compound & symmetry & system & experiment & method & remark & theoretical E$_{g}$ [eV] \\
\hline
ScBr$_{3}$ & R$\bar{3}$, No. 148 & free-standing 2D crystal, N = 4 layers & bulk ScBr3 (R-3): optical gap 3.5 eV (p to d band edge, approximate, optical absorption) & HSE12 & - & 4.7 \\
Cu4ZnGe & P-1 & - & - & optPBE-vdW & - & 0.0 \\
TiAu2Al & Fm-3m & (110) surface, 6.8 Å film & - & DFT (PBEsol) & - & 0.0 \\
AlAg$_{2}$BaSe$_{4}$ & I222, No. 23 & - & - & r2SCAN+SOC & - & 0.0 \\
GdCu2Ge2 & I4/mmm & (100) facet, 6.0 Å thick & - & HSE06 hybrid DFT & - & 0.0 \\
InPO4 & I-4 & (100) surface, 5.2 Å film & bulk InPO4 (orthorhombic, Cmcm): band gap 4.5 eV & BEEF-vdW & - & 3.1 \\
MoHfAs & P$\bar{6}$2m, No. 189 & - & - & DFT (PBEsol) & - & 0.0 \\
HfGe (001) surface & Fm$\bar{3}$m, No. 225 & t$_{film}$ = 5.4 Å & bulk HfGe (Pnma): band gap 0 eV (metallic, no gap) & OFR2 & - & 0.0 \\
RuCuAl4 & P4/nbm & (101) surface, 11.7 Å film & - & HSE06 hybrid DFT & - & 0.0 \\
Ag2TlAsS4 & I222 & (010) surface, 16.9 Å film & - & HSE06 hybrid DFT & - & 2.1 \\
CoLaSb$_{2}$ & P4/nmm, No. 129 & - & - & WC & - & 0.0 \\
Co$_{2}$La$_{6}$N & C2/m, No. 12 & - & - & HSE06 hybrid DFT & - & 0.0 \\
Cu2SnS3 & Imm2 & (010) surface, 22.8 Å film & - & HSE06 hybrid DFT & doubtful & 0.6 \\
CuClI (100) surface & P$\bar{1}$, No. 2 & t$_{film}$ = 16.2 Å & - & DFT (PBEsol) & - & 0.0 \\
InZn$_{2}$La & Pmma, No. 51 & - & - & r2SCAN meta-GGA & - & 0.0 \\
Al$_{2}$InZn$_{2}$ (100) surface & I4/mmm, No. 139 & t$_{film}$ = 5.9 Å & - & BEEF-vdW & - & 0.0 \\
ordered MoSe$_{1.5}$Te$_{0.5}$ & P2/m, No. 10 & free-standing 2D crystal, N = 3 layers & MoSe1.5Te0.5 (alloy, P63/mmc): optical gap 1.42 eV (1 layer, photoluminescence peak) & EV93 & - & 1.0 \\
PtSrBaGe & R3m, No. 160 & - & - & r2SCAN meta-GGA & - & 0.0 \\
SrAgTeF & P4/nmm & (100) surface, 4.3 Å film & - & HISS & - & 1.8 \\
In$_{5}$N$_{3}$As$_{2}$ (11$\bar{2}$0) surface & R$\bar{3}$m, No. 166 & t$_{film}$ = 6.9 Å & - & HSE06 hybrid DFT & - & 0.0 \\
ordered PbSn$_{2}$S$_{1.5}$Se$_{1.5}$ (110) surface & P2/m, No. 10 & t$_{film}$ = 3.6 Å & - & vdW-DF2 & - & 0.5 \\
HfZr2CN2 & I4/mmm & (110) surface, 9.1 Å film & - & r2SCAN+D3(BJ) & - & 0.0 \\
GaCr$_{2}$V$_{2}$Se$_{8}$ (110) surface & Imm2, No. 44 & t$_{film}$ = 5.0 Å & - & HSE06 hybrid DFT & - & 0.9 \\
BiAgSrBa (110) surface & F$\bar{4}$3m, No. 216 & t$_{film}$ = 8.6 Å & - & HSEsol & - & 0.2 \\
VTe$_{2}$H & R3m, No. 160 & free-standing 2D crystal, N = 2 layers & - & HSE06+D3 & - & 1.4 \\
Al$_{2}$GaP$_{3}$ (110) surface & Cmc2$_{1}$, No. 36 & t$_{film}$ = 7.6 Å & - & DFT-LDA & - & 1.9 \\
ZrHfCN (100) surface & I$\bar{4}$m2, No. 119 & t$_{film}$ = 9.2 Å & - & r2SCAN+SOC & - & 0.0 \\
Ga$_{2}$Pd$_{2}$Ba$_{3}$ (100) surface & Immm, No. 71 & t$_{film}$ = 6.5 Å & - & r2SCAN+SOC & - & 0.0 \\
InGa4P4Sb & Imm2 & - & - & WC & doubtful: the gap is so narrow that the bands may be crossed or inverted & 0.1 \\
Ga$_{3}$PdPt$_{2}$Mg$_{3}$ (10$\bar{1}$0) surface & P$\bar{6}$2m, No. 189 & t$_{film}$ = 18.1 Å & - & HSE06 hybrid DFT & - & 0.0 \\
GaIr$_{2}$Ti$_{8}$ (110) surface & C2/m, No. 12 & t$_{film}$ = 12.3 Å & - & DFT-LDA & - & 0.0 \\
InPt$_{2}$Sc & - & thin (110)-oriented layer, approximately 7 Å thick, with Sn on the outermost In sites & - & HSE06 hybrid DFT & - & 0.0 \\